Q: What does DFT-r2SCAN give for BaIrGe in P4/nmm?
A: The elastic constant C33 is 25.28 GPa, the elastic constant C44 is 5.74 GPa, the Poisson's ratio (Hill average) is 0.245, the longitudinal speed of sound in a polycrystal is 2.716 km/s, the transverse speed of sound in a polycrystal is 1.579 km/s and the elastic Debye temperature is 168.8 K.

Q: What does evGW0@r²SCAN give for SrCaO2 in P4/mmm?
A: The computed smallest direct gap is 5.997 eV.

Task: estimate the r²SCAN+D3(BJ) result for L12 Au3Cu (-1.5% uniaxial deformation along [111]).
Answer: density of states within about 0.2 eV of the Fermi level 0.302 states/eV per atom, mean Fermi velocity 9.241 10⁵ m/s, energy relative to the unstrained cell 1.248 meV/atom and uniaxial stress, positive in tension -1.806 GPa

Task: estimate the DFT (LDA) result for BaIrF6 in R-3m.
Answer: lowest optical phonon at the zone centre (negative if imaginary) -91.06 cm⁻¹

Task: estimate the DFT-PBEsol result for rhombohedral GeSe in R3m.
Answer: volume 21.9 Å³/atom
In the lab, GeSe (Pnma) shows a volume of 22.91 Å³/atom (diffraction).

Task: estimate the MACE-MPA-0 (machine-learned potential) result for TiTa2Cr in P4/mmm.
Answer: bulk modulus 174 GPa

Task: estimate the DFT-PBEsol result for CaTa2O6 in Imm2 (remark: without LO-TO splitting).
Answer: highest zone-center phonon frequency 940 cm-1

Task: estimate the DFT-HSE06 result for CdBe3S2Te2 in Pm.
Answer: formation energy -0.69 eV/atom

Task: estimate the DFT-PBEsol result for LiCd2GaS4 in I-42m.
Answer: elastic Debye temperature 259.7 K

Task: estimate the PET-MAD-S 1.6 (machine-learned potential) result for Cu2ZnSnSe3S in Cm.
Answer: volume 22.3 Å³/atom

Task: estimate the OFR2 result for Ga2AlBP4 in P3m1.
Answer: formation energy -0.32 eV/atom

Task: estimate the HISS result for Ti4TaIr3 in I4/mmm.
Answer: computed band gap 0.00 eV

Q: What does SevenNet-l3i5 (machine-learned potential) give for Ga4NP2Sb in R3m (remark: without LO-TO splitting)?
A: The highest zone-center phonon frequency is 449 cm-1.

Task: estimate the DFT-PBEsol result for ScGaAlN3 in Imm2 (at 2.5 gigapascals).
Answer: lowest optical phonon at the zone centre (negative if imaginary) 167.4 cm⁻¹, mean lattice thermal conductivity at 300 K 9.442 W/(m K) and mean lattice thermal conductivity at 300 K with a single isotope of each element 9.464 W/(m K)

Task: estimate the DFT-HSE06 result for ZrAg5Sb in P4/mmm.
Answer: computed band gap 0.00 eV

Q: What does DFT (LDA) give for MgWF6 in Fm-3m?
A: The lowest optical phonon at the zone centre (negative if imaginary) is -66.36 cm⁻¹.